Computed values

## GaNF in C2/m
DFT-LDA results
calculated min. direct gap: 2.532 eV

## InBi2Te4 in R-3m, R-3m order with 20% unlike pairs
r2SCAN+D3(BJ) results
near-Fermi-level density of states (DOS, window half-width ≈ 0.4 eV): 0.305 states/eV per atom
E<sub>rel</sub> (reference: R-3m ordering, 40% unlike pairs): 20.56 meV/atom

## CrTe<sub>2</sub> in Pnnm
HSE results
remark: not the ground state
net magnetic moment μ: 0.00 μ_B/atom
experimental value: CrTe2 (P-3m1): saturation moment per atom = 0.5667 μB

## WPS<sub>5</sub> in C2/c
AM05 results
near-Fermi-level density of states (DOS, window half-width ≈ 0.4 eV): 0.351 states/eV per atom

## Cs<sub>2</sub>SnCl<sub>4</sub>I<sub>2</sub> in I4/mmm
revTPSS results
reflectance at 589 nm: 12.26 %
RI at 589 nm: 2.075
k at 589 nm: 0.070
RI at 193 nm: 2.152
k at 193 nm: 0.726

## SbAs in Pmma, Pmma ordering, 67% unlike pairs
r2SCAN+rVV10 results
remark: doubtful: it includes the strain energy of another functional's geometry
energy relative to the ordered Imm2 structure: 49.98 meV/atom

## La<sub>3</sub>AsS<sub>3</sub> in P2<sub>1</sub>/m, +1.6% [001] uniaxial strain
r²SCAN results
strain-induced change in total energy: 1.694 meV/atom
longitudinal stress in uniaxial tension (+) or compression (−): 1.155 GPa

## Fe2Sb3 in R-3c
rVV10 results
remark: doubtful
wavenumber of the lowest-lying optical phonon at the Brillouin zone centre (negative if imaginary): 72.30 cm⁻¹

## Ba3FeTa2O9 in P-3m1
CHGNet 0.3.0 (machine-learned potential) results
c<sub>44</sub>: 17.46 GPa
Poisson's ratio (Voigt–Reuss–Hill average): 0.420
polycrystalline longitudinal elastic wave velocity v<sub>l</sub>: 4.591 km/s
transverse acoustic velocity v<sub>T</sub> in polycrystalline form: 1.702 km/s
elastic Debye temperature θ<sub>D</sub>: 236.8 K

## MnSe in P-3m1
HSE results
strong-absorption onset (α = 10 μm⁻¹): 3.218 eV
reflectance at 589 nm: 19.91 %
RI at 589 nm: 2.611
k at 589 nm: 0.000
RI at 193 nm: 2.211
k at 193 nm: 1.281
experimental value: MnSe (Fm-3m): refractive index = 3.12 (at 589 nm)

## VWS4 in C2/m
rVV10 results
mean distance between the tungsten site and the 6 closest atoms: 2.425 angstrom

## ScAuGa in P-62m
optPBE-vdW results
calculated band gap E<sub>g</sub>: 0.00 eV